Computed values

1. AgGaTe3Zn (space group P1, #1): HSE06 lattice parameter a 4.363 Å, b-axis length 6.328 Å, lattice constant c 7.624 Å, crystallographic density Dx 5.714 g cm⁻³, mean nearest-neighbor separation 2.650 Å, average nearest-neighbor distance around Ga (CN = 4) 2.654 Å
2. K2PtS2 (space group Cmc21, #36): r²SCAN lattice parameter a 3.625 Å, b-axis length 11.57 Å, lattice constant c 11.87 Å, crystallographic density Dx 4.503 g cm⁻³, mean nearest-neighbor separation 2.701 Å, average nearest-neighbor distance around Pt (CN = 4) 2.374 Å
3. Sc5Co4Cu (space group P4/mmm): r²SCAN lattice parameter a 3.086 Å, lattice constant c 16.07 Å, crystallographic density Dx 5.686 g cm⁻³, mean nearest-neighbor separation 2.693 Å
4. AlBN2 (space group P-4m2, #115): r²SCAN lattice parameter a 2.801 Å, lattice constant c 4.112 Å, crystallographic density Dx 3.386 g cm⁻³, mean nearest-neighbor separation 1.695 Å, d_min(Al–first shell) 1.835 Å, maximum distance from Al to its first-shell neighbors 1.835 Å
5. As2Ca3P (space group P-62m, #189): r²SCAN lattice parameter a 7.780 Å, lattice constant c 5.848 Å, crystallographic density Dx 3.262 g cm⁻³, mean nearest-neighbor separation 2.705 Å, d_min(As–first shell) 2.543 Å, maximum distance from As to its first-shell neighbors 2.543 Å
6. BaSr2Ca3 (space group P4/mmm): GGA-PBEsol lattice parameter a 4.592 Å, lattice constant c 13.35 Å, crystallographic density Dx 2.553 g cm⁻³, mean nearest-neighbor separation 3.918 Å
7. As3B5PSb (space group R3m, #160): r²SCAN lattice parameter a 3.419 Å, lattice constant c 41.92 Å, crystallographic density Dx 5.066 g cm⁻³, mean nearest-neighbor separation 2.054 Å
8. HfLi2Se5Sr2 (space group C2/m, #12): HSE06 lattice parameter a 13.75 Å, b-axis length 4.054 Å, lattice constant c 10.20 Å, crystallographic density Dx 5.169 g cm⁻³, mean nearest-neighbor separation 2.659 Å, β (conventional cell) 120.5 deg
9. In2O3 (space group Pbcn), -1.5% biaxial strain in the (010) plane: HSE06 lattice parameter a 7.848 Å, b-axis length 5.573 Å, lattice constant c 5.513 Å, crystallographic density Dx 7.648 g cm⁻³, mean nearest-neighbor separation 2.122 Å, d_min(O–first shell) 2.117 Å; vs experiment: In2O3 (Pbcn): a = 7.929, b = 5.482, c = 5.59 Å (powder, on the paper's own axes); unstrained In2O3 (bcc, Ia-3): density 7.18 g/cm³
10. GaGeNb2Sb2 (space group P-4m2, #115): r²SCAN lattice parameter a 3.712 Å, lattice constant c 8.333 Å, crystallographic density Dx 8.270 g cm⁻³, mean nearest-neighbor separation 2.756 Å, average nearest-neighbor distance around Ga (CN = 8) 2.704 Å
11. InIrY2 (space group P4/mmm, #123): r²SCAN lattice parameter a 3.469 Å, lattice constant c 7.789 Å, crystallographic density Dx 8.591 g cm⁻³, mean nearest-neighbor separation 3.050 Å
12. Cu2MoTi3 (space group P4/mmm, #123): r²SCAN lattice parameter a 3.163 Å, lattice constant c 8.881 Å, crystallographic density Dx 6.852 g cm⁻³, mean nearest-neighbor separation 2.657 Å
13. Mg2O5Zn3 (space group I-4m2, #119), pressure: 3 GPa: r²SCAN lattice parameter a 3.209 Å, lattice constant c 22.53 Å, crystallographic density Dx 4.647 g cm⁻³, mean nearest-neighbor separation 1.957 Å, d_min(Zn–first shell) 1.964 Å, maximum distance from Zn to its first-shell neighbors 1.968 Å
14. PtCu3 (space group Pm-3m): r²SCAN lattice parameter a 3.684 Å, crystallographic density Dx 12.81 g cm⁻³, mean nearest-neighbor separation 2.605 Å; vs experiment: a = 3.717 Å (cubic)
15. InAl2GaAs2Sb2 (space group Pm), +1.5% biaxial strain in the (010) plane: r²SCAN lattice parameter a 7.085 Å, b-axis length 4.221 Å, lattice constant c 7.456 Å, crystallographic density Dx 4.705 g cm⁻³, mean nearest-neighbor separation 2.555 Å, d_min(As–first shell) 2.458 Å
16. Ta2WMoP4 (space group Amm2): r²SCAN lattice parameter a 3.275 Å, b-axis length 6.487 Å, lattice constant c 11.36 Å, crystallographic density Dx 10.53 g cm⁻³, mean nearest-neighbor separation 2.483 Å
17. AlGa4InNP5 (space group Cm, #8): r²SCAN lattice parameter a 19.64 Å, b-axis length 3.812 Å, lattice constant c 6.592 Å, crystallographic density Dx 4.203 g cm⁻³, mean nearest-neighbor separation 2.241 Å, β (conventional cell) 109.3 deg
18. BiBrO2Pb (space group I4mm, #107): r²SCAN lattice parameter a 3.976 Å, lattice constant c 13.13 Å, crystallographic density Dx 8.452 g cm⁻³, mean nearest-neighbor separation 2.529 Å
19. BaSBr (space group Immm): r²SCAN lattice parameter a 4.516 Å, b-axis length 6.231 Å, lattice constant c 15.14 Å, crystallographic density Dx 3.886 g cm⁻³, mean nearest-neighbor separation 2.873 Å
20. Rb2CdZrO4 (space group I-4): r²SCAN lattice parameter a 6.195 Å, lattice constant c 8.325 Å, crystallographic density Dx 4.558 g cm⁻³, mean nearest-neighbor separation 2.226 Å, average nearest-neighbor distance around Rb (CN = 4) 2.883 Å
21. GaTaO4 (space group Cmmm): r²SCAN lattice parameter a 6.485 Å, b-axis length 6.672 Å, lattice constant c 3.034 Å, crystallographic density Dx 7.962 g cm⁻³, mean nearest-neighbor separation 1.981 Å, d_min(Ta–first shell) 1.973 Å
22. As2HfTi2Zr (space group I4mm, #107), pressure: 10 GPa: r²SCAN lattice parameter a 3.685 Å, lattice constant c 14.54 Å, crystallographic density Dx 8.668 g cm⁻³, mean nearest-neighbor separation 2.650 Å, d_min(Hf–first shell) 2.703 Å, maximum distance from Hf to its first-shell neighbors 2.772 Å
23. Cd3PbS4 (space group Cm, #8), +1% (100) biaxial strain: HSE06 lattice parameter a 15.14 Å, b-axis length 4.301 Å, lattice constant c 7.044 Å, crystallographic density Dx 5.188 g cm⁻³, mean nearest-neighbor separation 2.572 Å, d_min(Cd–first shell) 2.517 Å
24. ZrHfS3Te (space group P3m1), +1% biaxial strain in the (0001) plane: r2SCAN+rVV10 lattice parameter a 3.762 Å, lattice constant c 12.36 Å, crystallographic density Dx 5.409 g cm⁻³, mean nearest-neighbor separation 2.617 Å, d_min(Zr–first shell) 2.541 Å, maximum distance from Zr to its first-shell neighbors 2.541 Å